Formula & Symmetry & Theory & Result & lab value \\
\hline
YNi(SO4)(OH)3 & Pnma & HSE06 & optical dielectric constant 2.87; refractive index 1.69; n_max − n_min 0.017; reflectivity below the band gap 0.066; electronic polarizability 11.9 Å³ per formula unit & - \\
BaMgCoF6 & C2/c & HSE06 & optical dielectric constant 2.07; refractive index 1.44; n_max − n_min 0.001; reflectivity below the band gap 0.032; electronic polarizability 8.63 Å³ per formula unit & - \\
ScNbCo2Sb2 & Pmn21 & HSE06 & optical dielectric constant 16.4; refractive index 4.05; n_max − n_min 0.012; reflectivity below the band gap 0.365; electronic polarizability 21.4 Å³ per formula unit & - \\
SbP3O9 & C2221 & r2SCAN & optical dielectric constant 3.00; refractive index 1.73; n_max − n_min 0.025; reflectivity below the band gap 0.072; electronic polarizability 16.5 Å³ per formula unit; ωLO,max 1362 cm^-1 & - \\
BaAgPdF6 & P1 & r2SCAN and HSE06 & optical dielectric constant 3.04; lattice contribution to the static dielectric constant 8.26; refractive index 1.74; n_max − n_min 0.083; reflectivity below the band gap 0.073; electronic polarizability 12.4 Å³ per formula unit & - \\
Lu4Zr3O12 & P-1 & r2SCAN & optical dielectric constant 4.30; lattice contribution to the static dielectric constant 16.0; refractive index 2.07; n_max − n_min 0.054; reflectivity below the band gap 0.122; electronic polarizability 30.2 Å³ per formula unit & - \\
In(TeO3)F & P21/c & r2SCAN and r2SCAN+rVV10 & optical dielectric constant 3.76; lattice contribution to the static dielectric constant 7.09; refractive index 1.94; n_max − n_min 0.212; reflectivity below the band gap 0.102; electronic polarizability 9.81 Å³ per formula unit & - \\
Cu2ZnSiSe3S & Cm & r2SCAN & optical dielectric constant 7.90; lattice contribution to the static dielectric constant 2.37; refractive index 2.81; n_max − n_min 0.117; reflectivity below the band gap 0.226; electronic polarizability 27.0 Å³ per formula unit & - \\
KIO4 & I41/a & r2SCAN & optical dielectric constant 2.64; lattice contribution to the static dielectric constant 3.09; refractive index 1.63; n_max − n_min 0.032; reflectivity below the band gap 0.057; electronic polarizability 8.71 Å³ per formula unit & refractive index = 1.6205 (tetragonal, at 589 nm) \\
MnSO4·H2O & C2/c & r2SCAN+U and HSE06 & optical dielectric constant 2.52; lattice contribution to the static dielectric constant 4.61; refractive index 1.59; n_max − n_min 0.081; reflectivity below the band gap 0.052; electronic polarizability 7.76 Å³ per formula unit & refractive index = 1.595 (szmikite, at 589 nm, single value) \\
Na3MoO3F3 & R3 & r2SCAN & optical dielectric constant 2.44; lattice contribution to the static dielectric constant 3.56; refractive index 1.56; n_max − n_min 0.091; reflectivity below the band gap 0.048; electronic polarizability 10.2 Å³ per formula unit & - \\
sillenite-type Bi12GeO20 & - & HSE06 & optical dielectric constant 5.36; refractive index 2.32; n_max − n_min 0.000; reflectivity below the band gap 0.158; electronic polarizability 74.9 Å³ per formula unit & refractive index = 2.55 \\
GdCuO3 & R-3c & HSE06 & optical dielectric constant 9.44; refractive index 3.07; n_max − n_min 0.186; reflectivity below the band gap 0.259; electronic polarizability 9.54 Å³ per formula unit & - \\
trirutile Ta2VO6 & - & HSE06 & optical dielectric constant 5.55; refractive index 2.36; n_max − n_min 0.227; reflectivity below the band gap 0.163; electronic polarizability 15.0 Å³ per formula unit & - \\
CaWO4 & Cmc21 & HSE06 & optical dielectric constant 4.38; refractive index 2.09; n_max − n_min 0.123; reflectivity below the band gap 0.125; electronic polarizability 9.74 Å³ per formula unit & CaWO4 (scheelite, I41/a): electronic permittivity = 3.75 (along c), refractive index = 1.92 (at 589 nm, mean index), size of the birefringence = 0.017 (at 589 nm) \\
MgBeTe2 & I-42d & r2SCAN and r2SCAN+rVV10 & optical dielectric constant 5.96; lattice contribution to the static dielectric constant 2.11; refractive index 2.44; n_max − n_min 0.014; reflectivity below the band gap 0.175; electronic polarizability 16.3 Å³ per formula unit & - \\